DFT results

Formula, Symmetry, Functional, Remark, Formation energy [eV per atom], expt.
TiWO4, #31, DFT-PBE, -, -2.41, -
KLaTi2O6, Fm-3m, DFT-PBEsol, -, -3.13, -
PtCo, #44, rSCAN, doubtful: it includes the strain energy of another functional's geometry, -0.11, PtCo (P4/mmm): formation enthalpy = -25 kJ/mol (thermochemical compilation)
VHf7Si8, Pmmm, DFT-PBE, doubtful: it includes the strain energy of another functional's geometry, -0.42, -
delafossite CuAlO2, R-3m, DFT-r2SCAN, doubtful: it includes the strain energy of another functional's geometry, -2.25, -
Pt3Pd, #166, SCAN, doubtful: it includes the strain energy of another functional's geometry, -0.03, -
CoCdSe2, #8, MACE-MPA-0 (machine-learned potential), -, -0.21, -
WMoSe4, P-6m2, rev-vdW-DF2, -, -0.62, -
NbMoTe4, #187, DFT-PBE, doubtful: it includes the strain energy of another functional's geometry, -0.37, -
ordered Hf0.25Zr0.25Ti0.5N, #65, DFT-PBE, -, -1.69, -
CdGdO2Br, #11, PBE+U, -, -2.48, -
HfSrO3, #62, MACE-MPA-0+D3(BJ) (machine-learned potential), -, -3.65, "formation enthalpy = -1784 kJ/mol (298 K, Kubaschewski's thermochemical tables)"